- monoclinic MgSnP$_{2}$O$_{8}$ (C2/m, no. 12), -1% biaxial strain in the (100) plane: r²SCAN E(ε) − E(0) 1.656 meV atom⁻¹, half-trace of the in-plane stress tensor (compression negative) -2.374 GPa
- rhombohedral MgMnC$_{2}$O$_{6}$ (R$\bar{3}$, no. 148), -1% biaxial strain in the (10-10) plane: PBEsol highest spin moment of any atom 4.325 μB, E(ε) − E(0) 1.177 meV atom⁻¹, half-trace of the in-plane stress tensor (compression negative) -1.968 GPa
- hexagonal BaMg$_{7}$O$_{8}$ (P$\bar{6}$m2, no. 187): rigid-ion Morse (force field) (remark: doubtful: the cell and its end members may not have kept one structure) ΔE$_{mix}$ vs. P63/mmc BaO and P63/mmc MgO 226.4 meV atom⁻¹
- chalcostibite CuSbS$_{2}$ (Pnma, no. 62): HSE06 theoretical lowest direct band-gap energy E$_{dir}$ 1.700 eV; vs experimental value: smallest direct gap = 1.45 eV (powder, diffuse reflectance)
- tetragonal Si$_{4}$C$_{3}$Ge (I$\bar{4}$2m, no. 121), +1.6% uniaxial strain along [001], other dimensions held: PET-OMAD-S (machine-learned potential) E(ε) − E(0) 2.663 meV atom⁻¹, σ$_{uniaxial}$ (tensile > 0) 4.268 GPa
- monoclinic ordered MgSiP$_{0.5}$Sb$_{0.5}$As (C2, no. 5), -1.5% biaxial strain in the (001) plane: r²SCAN longest P–neighbour distance in the first coordination sphere 2.528 Å, strain component in the direction normal to (001) 1.170 %
- tetragonal TiNbN$_{2}$ (I4$_{1}$/amd, no. 141): SevenNet-l3i5 (machine-learned potential) formation energy -1.35 eV per atom
- trigonal CdBe$_{7}$S$_{5}$Se$_{3}$ (P3m1, no. 156): PBEsol cell volume per atom 16.3 A^3/atom